Calculated properties

In the lab, CaFe2P2 (I4/mmm) shows a volume of 14.84 Å³/atom (diffraction). CaFe2P2 (space group I4/mmm) was studied in DFT (PBE), where its volume equals 14.6 Å³ per atom.
hafnium orthosilicate (space group C2) was studied in PBEsol+U, where its mean electron mass equals 0.65 electron masses.